r²SCAN run on HfGeO4 [Pmn21] finished: mean atomic volume = 11 Å³/atom; vs experimental value: HfGeO4 (I41/a): volume 10.34 Å³/atom (diffraction)
HSE06 run on Ge₃C [C2/m] (remark: doubtful: it includes the strain energy of another functional's geometry) finished: E_f = 0.4 eV per atom
r²SCAN run on Fe2Ni [Fd-3m] (remark: doubtful) finished: E_f = 0.2 eV per atom
r²SCAN run on Mg₂SiTe₄ [I4̄2m] finished: average high-frequency dielectric constant = 5.737, polarization-averaged long-wavelength refractive index = 2.395
DD-RSH-CAM run on Cs₃Ag₃As₂ [R3̄m] finished: calculated direct band gap = 2.399 eV
r²SCAN run on NbIr₅Al₄ [P4/mmm] finished: near-Fermi-level density of states (DOS, window half-width ≈ 0.2 eV) = 0.193 states/eV per atom
r²SCAN run on Sc2TeSe3 [P1], -1.5% biaxial strain in the (010) plane (remark: without LO-TO splitting) finished: highest optical phonon frequency at Γ = 287 cm^-1
WC run on LiNbPtZn [F4̄3m] finished: conduction-band effective mass = 0.20 m₀
PBEsol+D3 run on In2Ga2AsP2Sb [P2], at 1 GPa (remark: doubtful: the gap is so narrow that the bands may be crossed or inverted) finished: calculated direct band gap = 0.099 eV
rMS-RPBEl run on Sc2ZrN3 [P-3m1] finished: mean atomic volume = 12 Å³/atom
PBEsol run on ordered Cs₀.₅K₀.₅HBr₂ [I422] finished: mean atomic volume = 31 Å³/atom
r²SCAN run on LaAu₂ZnSi [I4̄m2] finished: near-Fermi-level density of states (DOS, window half-width ≈ 0.2 eV) = 0.385 states/eV per atom, directionally averaged bare plasma frequency = 4.772 eV, bare in-plane plasma frequency ω_p,ab = 5.123 eV, ħω_p,c = 3.978 eV, direction-averaged ρλ = 15.58 10⁻¹⁶ Ω m², ab-plane ρ × λ = 13.22 10⁻¹⁶ Ω m²
HSE06 run on ZrPt₂ [Immm] finished: lowest zone-centre optic mode frequency (negative when imaginary) = 86.71 cm^-1
r²SCAN run on CsRb3H4Po4 [Imm2] finished: mass per unit volume = 4.854 g/cc, avg. NN distance r_NN = 2.403 angstrom, lattice constant a = 6.160 angstrom, lattice parameter b = 12.99 angstrom, c-axis length = 10.52 angstrom, average bond length from Rb to its 4 closest atoms = 3.277 angstrom
MACE-MPA-0 (machine-learned potential) run on Pd2AuSbSn [P3m1] finished: Hill shear modulus = 7.96 GPa, Young's modulus E in the Hill approximation = 23.24 GPa, elastic constant C11 = 121.6 GPa, elastic constant C12 = 91.70 GPa, elastic constant C13 = 77.84 GPa, elastic constant C33 = 139.1 GPa
MACE-MPA-0 (machine-learned potential) run on PdPt₃Ni₄Ge₂Si₂ [I4mm] finished: E_f = -0.5 eV per atom
HSE06 run on SrLiCu₂ [R3̄m] finished: average Fermi velocity = 7.224 10⁵ m/s
SevenNet-0 (machine-learned potential) run on ZnHf₄InC₂ [P6̄m2] finished: bulk modulus B = 122 GPa
PET-OMAD-S (machine-learned potential) run on ordered LaZnAl₂Si₀.₅Ge₀.₅ [Amm2] finished: Hill shear modulus = 28.34 GPa, Young's modulus E in the Hill approximation = 75.61 GPa, maximum phonon frequency at Γ (simulation cell) = 329.7 cm^-1, excess enthalpy over a mechanical mixture of I4mm LaZnAl₂Si and I4mm LaZnAl₂Ge = 0.084 meV atom⁻¹, isotropic Poisson ratio (VRH) = 0.334, longitudinal wave velocity of the polycrystalline aggregate = 4.596 km s⁻¹
PBEsol run on FeNiPt₈ [P2/m] finished: magnetic moment = 0.5 μB per atom
vdW-DF3-opt1 run on ordered Hg₀.₅Cd₀.₅Te [P3m1] finished: calculated electronic band gap = 0.0 eV
r2SCAN+D3(BJ) run on LuHBr₂ [P6₃/mmc] finished: E_f = -1.8 eV per atom
BLYP run on diindium trioxide [P6₃/mmc], external pressure of 2 GPa finished: lowest zone-centre optic mode frequency (negative when imaginary) = 60.54 cm^-1
HSE06 run on V₂CuSi [P4/mmm] finished: calculated electronic band gap = 0.0 eV
r²SCAN run on Ca₂CdAsSb [Cmc2₁] finished: mean atomic volume = 28 Å³/atom
HSE06 run on TaCuGe [P4/nmm] (remark: doubtful: it includes the strain energy of another functional's geometry) finished: E_f = -0.3 eV per atom
PET-MAD-S 1.6 (machine-learned potential) run on RbHgF [P4/nmm] finished: lowest zone-centre optic mode frequency (negative when imaginary) = 20.30 cm^-1
PBEsol run on SrZrO₂Se [P4mm] finished: mean atomic volume = 19 Å³/atom
HISS run on Cr7Ge [Pm-3], +0.5% biaxial strain in the (001) plane finished: near-Fermi-level density of states (DOS, window half-width ≈ 0.2 eV) = 0.467 states/eV per atom, strain energy = 1.158 meV atom⁻¹, average in-plane normal stress (+ tensile, − compressive) = 3.256 GPa
r2SCAN+SOC run on Mg2AuCu [Fm-3m] finished: near-Fermi-level density of states (DOS, window half-width ≈ 0.2 eV) = 0.265 states/eV per atom, average Fermi velocity = 12.18 10⁵ m/s
AM05 run on In₆PSb₅ [C222] (remark: doubtful: it includes the strain energy of another functional's geometry) finished: E_f = -0.1 eV per atom
PET-OMat-S (machine-learned potential) run on Cu₄MnSe₄ [I4̄2m], external pressure of 8 GPa finished: lowest zone-centre optic mode frequency (negative when imaginary) = 49.42 cm^-1